{"compound": "inverse spinel Fe2TiO4", "space_group": "Imma, orthorhombic", "method": "vdW-DF-cx", "volume [Å³/atom]": 10.4, "experiment": "Fe2TiO4 (Fd-3m): volume = 11.14 Å³/atom (diffraction)"}
{"compound": "body-centered cubic Li", "method": "optB86b-vdW", "volume [Å³/atom]": 20.4, "experiment": "volume = 21.61 Å³/atom (293 K, diffraction)"}
{"compound": "layered LiCoO2", "method": "BLYP", "volume [Å³/atom]": 8.5, "experiment": "volume = 8.06 Å³/atom (diffraction)"}
{"compound": "alpha-Rh2O3", "method": "MS2", "volume [Å³/atom]": 10.6}
{"compound": "ZrSe3", "space_group": "P21/m, monoclinic", "method": "PBE0", "volume [Å³/atom]": 25.8, "experiment": "volume = 23.89 Å³/atom (diffraction)"}
{"compound": "pyrite-type MnS2", "method": "DFT (r2SCAN)", "volume [Å³/atom]": 18.6, "experiment": "volume = 18.76 Å³/atom (diffraction)"}
{"compound": "ReSi", "space_group": "P213", "method": "rev-vdW-DF2", "volume [Å³/atom]": 13.7, "experiment": "volume = 13.61 Å³/atom (diffraction)"}
{"compound": "1T-VSe2", "method": "DFT-PBEsol", "volume [Å³/atom]": 19.1}
{"compound": "Ag2Nb(S2)(P2S6)", "space_group": "Pnma", "method": "DFT (r2SCAN)", "volume [Å³/atom]": 21.6, "experiment": "volume = 20.92 Å³/atom (diffraction)"}
{"compound": "orthorhombic perovskite NdGaO3", "method": "r2SCAN+rVV10", "volume [Å³/atom]": 11.5, "experiment": "volume = 11.44 Å³/atom (diffraction)"}
{"compound": "PbVO3Cl", "space_group": "Pnma, orthorhombic", "method": "vdW-DF-cx", "volume [Å³/atom]": 15.6}
{"compound": "perovskite KCuF3", "space_group": "I4/mcm, tetragonal", "method": "r2SCAN+D4", "volume [Å³/atom]": 13.2, "experiment": "volume = 13.49 Å³/atom (diffraction)"}
{"compound": "Ca10Ge16B6O51", "space_group": "Pba2, orthorhombic", "method": "DFT-PBE", "volume [Å³/atom]": 11.8}
{"compound": "PbCl2-type ThS2", "space_group": "Pnma", "method": "OFR2", "volume [Å³/atom]": 22.0, "experiment": "volume = 22.25 Å³/atom (diffraction)"}
{"compound": "alpha-FeP4", "method": "DFT (r2SCAN)", "volume [Å³/atom]": 14.4, "experiment": "FeP4 (C2221): volume = 14.13 Å³/atom (diffraction)"}
{"compound": "delafossite LaCuO2", "space_group": "R-3m, rhombohedral", "method": "AM05", "volume [Å³/atom]": 17.8, "experiment": "volume = 18.10 Å³/atom (diffraction)"}